{"compound": "YAl2", "space_group": "Fd-3m", "method": "GGA-PBEsol", "DOS near EF (about ±0.2 eV) [states/eV per atom]": 0.640, "Hill shear modulus [GPa]": 63.60, "aggregate Young's modulus Y (VRH) [GPa]": 152.5, "second-order elastic constant C11 [GPa]": 182.2, "second-order elastic constant C12 [GPa]": 35.40, "second-order elastic constant C44 [GPa]": 57.79, "experimental value": "C11 = 171 GPa"}
{"compound": "VWS2Se2", "space_group": "P3m1", "method": "r2SCAN+rVV10", "DOS near EF (about ±0.2 eV) [states/eV per atom]": 0.127, "spin polarization near the Fermi level [%]": -52.68, "maximum local spin moment [Bohr magnetons]": 1.007}
{"compound": "NiCo2Fe", "space_group": "C2/m", "method": "GGA-PBE", "DOS near EF (about ±0.2 eV) [states/eV per atom]": 1.057, "average vF [10⁵ m/s]": 2.700, "spin polarization near the Fermi level [%]": -70.27, "maximum local spin moment [Bohr magnetons]": 2.612}
{"compound": "Mn6O", "space_group": "P-31m", "system": "+1.5% uniaxial strain along [0001], other dimensions held", "method": "GGA-PBEsol", "DOS near EF (about ±0.2 eV) [states/eV per atom]": 1.207, "energy relative to the unstrained structure [meV atom⁻¹]": 3.312, "axial stress under uniaxial loading (tensile positive) [GPa]": 6.889}
{"compound": "Zn2ScAu", "space_group": "Fm-3m", "method": "GGA-PBEsol", "DOS near EF (about ±0.2 eV) [states/eV per atom]": 0.306, "average vF [10⁵ m/s]": 6.571}
{"compound": "FeCo3GeSi3", "space_group": "R3", "method": "r²SCAN", "DOS near EF (about ±0.2 eV) [states/eV per atom]": 0.259, "spin polarization near the Fermi level [%]": 42.66, "maximum local spin moment [Bohr magnetons]": 1.160}
{"compound": "W3NbSe8", "system": "atomically thin sheet", "method": "r²SCAN", "remark": "doubtful: the average over energy may be far from the value at the Fermi level itself, and can even change the other way", "DOS near EF (about ±0.2 eV) [states/eV per atom]": 0.412}
{"compound": "Al2Cu", "space_group": "I4/mmm", "system": "+2.4% biaxial strain parallel to (001)", "method": "rev-vdW-DF2", "DOS near EF (about ±0.2 eV) [states/eV per atom]": 0.371, "average vF [10⁵ m/s]": 10.97}
{"compound": "cubic perovskite RuSrO3", "method": "r²SCAN", "DOS near EF (about ±0.2 eV) [states/eV per atom]": 0.231, "spin polarization near the Fermi level [%]": -64.90, "maximum local spin moment [Bohr magnetons]": 1.438, "experimental value": "RuSrO3 (Pnma): ordered moment = 1.4 μB (for Ru, neutron powder diffraction)"}
{"compound": "VGaS4", "space_group": "Cmmm", "system": "at 5 GPa", "method": "RPBE", "DOS near EF (about ±0.2 eV) [states/eV per atom]": 0.388}
{"compound": "Ag3Co3Fe2", "space_group": "P4mm", "system": "+0.75% [001] uniaxial strain", "method": "GGA-PBEsol", "DOS near EF (about ±0.2 eV) [states/eV per atom]": 0.782, "maximum local spin moment [Bohr magnetons]": 2.828}
{"compound": "RuNiGe2", "space_group": "P4/mmm", "method": "r²SCAN", "DOS near EF (about ±0.2 eV) [states/eV per atom]": 0.458, "average vF [10⁵ m/s]": 4.563}
{"compound": "HfSi2", "space_group": "P6/mmm", "method": "optB88-vdW", "DOS near EF (about ±0.2 eV) [states/eV per atom]": 0.534, "average vF [10⁵ m/s]": 7.519}
{"compound": "Zr4HfN5", "space_group": "I4/m", "method": "LAK", "DOS near EF (about ±0.2 eV) [states/eV per atom]": 0.344}
{"compound": "ScHfC2", "space_group": "R-3m", "method": "GGA-PBEsol", "DOS near EF (about ±0.2 eV) [states/eV per atom]": 0.450, "average vF [10⁵ m/s]": 5.893}
{"compound": "CuIn", "space_group": "P4/mmm", "system": "on the lattice of AgIn", "method": "GGA-PBEsol", "DOS near EF (about ±0.2 eV) [states/eV per atom]": 0.393, "average vF [10⁵ m/s]": 11.20}
{"compound": "Al4Sn", "space_group": "I4/mmm", "method": "GGA-PBE", "remark": "doubtful", "DOS near EF (about ±0.2 eV) [states/eV per atom]": 0.394}
{"compound": "CuGeO2", "space_group": "P4/nmm", "method": "rVV10", "DOS near EF (about ±0.2 eV) [states/eV per atom]": 0.325, "Hill shear modulus [GPa]": 17.99, "aggregate Young's modulus Y (VRH) [GPa]": 47.81, "second-order elastic constant C11 [GPa]": 143.1, "second-order elastic constant C12 [GPa]": 84.67, "second-order elastic constant C13 [GPa]": 25.05}
{"compound": "InCd2Ag4Pd", "space_group": "R-3m", "system": "at 6 GPa", "method": "GGA-PBE", "DOS near EF (about ±0.2 eV) [states/eV per atom]": 0.274}
{"compound": "Bi3Al2In", "space_group": "P3m1", "system": "using the InAl2Sb3 cell parameters", "method": "GGA-PBE", "remark": "doubtful", "DOS near EF (about ±0.2 eV) [states/eV per atom]": 0.494}
{"compound": "Ni2Pt3Co", "space_group": "C2/m", "system": "+1.5% biaxial (001) strain at constant perpendicular cell length", "method": "GGA-PBEsol", "DOS near EF (about ±0.2 eV) [states/eV per atom]": 1.279, "spin polarization near the Fermi level [%]": -65.53, "maximum local spin moment [Bohr magnetons]": 1.955, "energy relative to the unstrained structure [meV atom⁻¹]": 9.866, "avg. in-plane stress (+ = tension) [GPa]": 7.839}
{"compound": "Pt2AgZn", "space_group": "Pmmm", "system": "+2% biaxial strain in the (100) plane, other dimensions held", "method": "r²SCAN", "DOS near EF (about ±0.2 eV) [states/eV per atom]": 0.334, "average vF [10⁵ m/s]": 8.253, "energy relative to the unstrained structure [meV atom⁻¹]": 13.36, "avg. in-plane stress (+ = tension) [GPa]": 6.609}
{"compound": "PdPtTe4", "space_group": "C2/m", "method": "GGA-PBEsol", "DOS near EF (about ±0.2 eV) [states/eV per atom]": 0.454}
{"compound": "Cu", "space_group": "Fm-3m", "method": "GGA-PBEsol", "DOS near EF (about ±0.2 eV) [states/eV per atom]": 0.296, "average vF [10⁵ m/s]": 10.99, "Hill shear modulus [GPa]": 58.86, "aggregate Young's modulus Y (VRH) [GPa]": 157.9, "second-order elastic constant C11 [GPa]": 205.7, "second-order elastic constant C12 [GPa]": 145.7, "experimental value": "shear modulus = 45 GPa (291 K), Young's modulus = 117 GPa (hard temper), C11 = 168.4 GPa (single crystal, 300 K, adiabatic), C12 = 122.1 GPa (single crystal, 298 K)"}